TiS2 in C2/m, sheet, 3 layers | DFT-LDA | calculated bandgap: 0.00 eV; vs observed: TiS2 (P-3m1): band gap = 1.0 eV (film, 1 layer, ARPES)
RuPtP in F4̄3m, (110) surface, 7.8 Å film | DFT-LDA (remark: doubtful: it includes the strain energy of another functional's geometry) | surface energy per unit area: 2.14 J m-2